DFT results

formula & space group & system & method & remark & result & observed \\
\hline
Ga₃Co₄Mn & Pmmm & +0.8% biaxial strain in the (100) plane & N12 & - & net moment 0.57 μB/atom & - \\
H₄Hg₂N₂BrCl & Pmm2 & - & rev-vdW-DF2 & - & volume 16.0 Å³/atom & - \\
WCu3 & P4/mmm & - & MACE-MPA-0 (machine-learned potential) & - & volume 12.9 Å³/atom & - \\
CdAg₂GeSe₂Te₂ & Fmm2 & - & AM05 & - & computed band gap 0.00 eV & - \\
Sc2FeAl4Sn2 & I4/mmm & - & r2SCAN meta-GGA & - & volume 18.9 Å³/atom & - \\
PdPtCo₂ & P4/mmm & +1% uniaxial strain along [001] & GGA-PBEsol & - & volume 12.9 Å³/atom & - \\
BaZnO₂ (barium zinc oxide) & P3₁21 & -2.4% biaxial strain in the (10-10) plane, other dimensions held & r2SCAN meta-GGA & - & mean electron mass 0.41 m_e & - \\
Ag₂ScNaCl₆ & R3 & at 6 GPa & HSE06 hybrid DFT & doubtful & hole mass (harmonic mean over directions) 4.522 m_e & - \\
B2 CaCd & Pm-3m & - & MVS & - & computed band gap 0.00 eV & - \\
Cs3Rb3Bi2 & P3m1 & -1.6% biaxial strain in the (0001) plane & HSE06 hybrid DFT & - & computed band gap 0.30 eV & - \\
YV2Co2 & I4/mmm & - & MACE-MPA-0 (machine-learned potential) & doubtful: it relaxed to a cell whose proportions differ from the given one's by over 8%; without LO-TO splitting & top optical phonon 177 cm-1 & - \\
Al₆Si₅ & R3̄c & at 15 GPa & vdW-DF3-opt2 & - & mean electron mass 0.21 m_e & - \\
Cu₂Sr₂O₅ & Pbam & -3% uniaxial strain along [001] & HSE06 hybrid DFT & doubtful & computed band gap 0.84 eV & - \\
CrRb₃Te₄ & I4̄3m & - & DFT-LDA & - & net moment 0.13 μB/atom & - \\
PdCoTi₆ & I4/mmm & - & r2SCAN meta-GGA & - & bulk modulus 140 GPa & - \\
InAl₂Fe₃Co₆ & Immm & -1.5% uniaxial strain along [100] & HSE06 hybrid DFT & - & density of states within about 0.4 eV of the Fermi level 0.313 states/eV per atom; spin polarisation near the Fermi level -22.28 %; largest spin moment on one atom 3.208 μB & - \\
SmKS₂ & R3̄m & - & MACE-MPA-0 (machine-learned potential) & - & volume 27.5 Å³/atom & volume = 26.78 Å³/atom (293 K, diffraction) \\
Li₂SiSe₃ & Cmc2₁ & - & PET-OMAD-S (machine-learned potential) & - & lowest optical phonon at the zone centre (negative if imaginary) 47.76 cm⁻¹ & - \\
HgPtVLi & F4̄3m & - & HSE06 hybrid DFT & - & computed band gap 0.82 eV & - \\
thoreaulite (SnTa₂O₆) & - & -1% uniaxial strain along [010] & r2SCAN meta-GGA & - & computed band gap 2.43 eV & - \\
Ag₄Au₃Mg₂ & C2/m & at 10 GPa & r2SCAN meta-GGA & - & density of states within about 0.2 eV of the Fermi level 0.220 states/eV per atom & - \\
Zn₂Fe₂LaC & P4/mmm & - & PET-OMat-S (machine-learned potential) & - & volume 14.6 Å³/atom & - \\
C₆H₁₀S₂ & P2₁/c & +0.75% biaxial strain in the (001) plane & HISS & - & computed smallest direct gap 5.339 eV; hole mass (harmonic mean over directions) 1.500 m_e & - \\
SrCaIr2O6 & C2/m & - & GGA-PBEsol & - & density of states within about 0.4 eV of the Fermi level 0.487 states/eV per atom; spin polarisation near the Fermi level -2.39 %; largest spin moment on one atom 0.282 μB & - \\
GaPu & I4/mmm & +2.25% uniaxial strain along [110] & rMS-RPBEl & - & net moment 2.75 μB/atom & - \\
VTi₃C₃ & Cmcm & - & DFT-LDA & doubtful: it includes the strain energy of another functional's geometry & energy of formation -0.75 eV/atom & - \\
Zn₂Au₃Nb & P4/mmm & - & BEEF-vdW & - & volume 17.2 Å³/atom & - \\
CCl₃F₃Si & C2/m & at 1 GPa & HSE06+D3 & - & lattice constant a 11.55 Å; lattice constant b 9.031 Å; lattice constant c 6.063 Å; density 2.138 g/cm³; mean distance to the nearest neighbour 1.666 Å; shortest distance from F to its first shell of neighbours 1.347 Å & CCl3F3Si (C2/m): a = 11.644, b = 9.383, c = 6.227 Å (single crystal, single-crystal X-ray diffraction, on the paper's own axes) \\
Ta3WC3 & R3m & - & MACE-MPA-0 (machine-learned potential) & - & energy of formation -0.40 eV/atom & - \\
SnNiCu₂ & P4/mmm & -4.5% uniaxial strain along [110] & CHGNet 0.3.0 (machine-learned potential) & without LO-TO splitting & top optical phonon 226 cm-1 & - \\
Fe₂CoSi & Fm3̄m & - & r2SCAN meta-GGA & - & density of states within about 0.2 eV of the Fermi level 0.688 states/eV per atom; mean Fermi velocity 4.391 10⁵ m/s; spin polarisation near the Fermi level -52.01 %; largest spin moment on one atom 2.357 μB & - \\
GePbMg₂O₄ & Pmm2 & - & r²SCAN+rVV10 & - & volume 16.3 Å³/atom & - \\